Task: estimate the r2SCAN+D4 result for monoclinic C2H2NCl2 (C2/m).
Answer: volume 14.2 Å3/atom

Task: estimate the r2SCAN+rVV10 result for triclinic SiC2F5 (P1).
Answer: volume 13.1 Å3/atom

Q: What does DFT-r2SCAN give for cubic LuAu2Al (Fm-3m)?
A: The volume is 18.7 Å3/atom.

Q: What does DFT-r2SCAN give for Pt4SbTe3Cl (R-3m)?
A: The volume is 28.0 Å3/atom.

Q: What does DFT-r2SCAN give for tetragonal LaPt2Ge2 (P4/nmm) (spin polarization neglected)?
A: The volume is 19.5 Å3/atom.

Task: estimate the DFT-r2SCAN result for PbCdO3 (Pnma).
Answer: volume 13.4 Å3/atom

Task: estimate the r2SCAN+rVV10 result for Sr2PtH2 (I4/mmm).
Answer: volume 19.1 Å3/atom

Task: estimate the DFT-r2SCAN result for rhombohedral FeCrF6 (R-3).
Answer: volume 12.0 Å3/atom

Task: estimate the r2SCAN+rVV10 result for monoclinic Sr4PbO5 (C2/m).
Answer: volume 17.1 Å3/atom

Q: What does DFT-r2SCAN give for orthorhombic Fe2OCl4 (Pmmn)?
A: The volume is 24.9 Å3/atom.

Task: estimate the r2SCAN+rVV10 result for orthorhombic AgAuS (Fddd).
Answer: volume 20.5 Å3/atom

Task: estimate the DFT-HSE06 result for orthorhombic YbAsO4 (ytterbium orthoarsenate) (Cmcm).
Answer: volume 14.3 Å3/atom
When YbAsO4 (I41/amd) is measured, the volume is 12.64 Å³/atom (293 K, diffraction).

Task: estimate the DFT-r2SCAN result for trigonal RbSc(SO4)2 (P-3).
Answer: volume 15.2 Å3/atom

Q: What does r2SCAN+D3 give for trigonal Cs3Bi3O8 (P-3m1)?
A: The volume is 21.2 Å3/atom.

Task: estimate the DFT-PBE result for MnPt3Ge (P4/nmm).
Answer: volume 16.1 Å3/atom

Task: estimate the DFT-HSE06 result for monoclinic Sr2BC2N2(CN) (Cm).
Answer: volume 17.0 Å3/atom

Task: estimate the DFT-PBE result for LiPt (Fd-3m).
Answer: volume 14.5 Å3/atom
In the lab, LiPt (P-6m2) shows a volume of 13.62 Å³/atom (diffraction).

Q: What does r2SCAN+rVV10 give for Rb2NaLiTe2 (Pccm)?
A: The volume is 34.2 Å3/atom.

Task: estimate the DFT-r2SCAN result for monoclinic KB2AsO6 (Cc).
Answer: volume 10.8 Å3/atom

Q: What does DFT-r2SCAN give for Sr2CdWO6 (R-3)?
A: The volume is 13.7 Å3/atom.

Q: What does r2SCAN+rVV10 give for tetragonal BiCdO2I (P4mm)?
A: The volume is 22.7 Å3/atom.

Q: What does r2SCANh give for monoclinic LuTaO4 (lutetium orthotantalate) (P21/m)?
A: The volume is 9.9 Å3/atom.
Experimentally, LuTaO4 (P2/c) has a volume of 11.92 Å³/atom (diffraction).

Q: What does r2SCAN+rVV10 give for orthorhombic ordered ZnTe0.75S0.25 (Pmn21)?
A: The volume is 25.7 Å3/atom.

Task: estimate the r2SCAN+U result for Cs3Fe5O12 (Pm).
Answer: volume 15.7 Å3/atom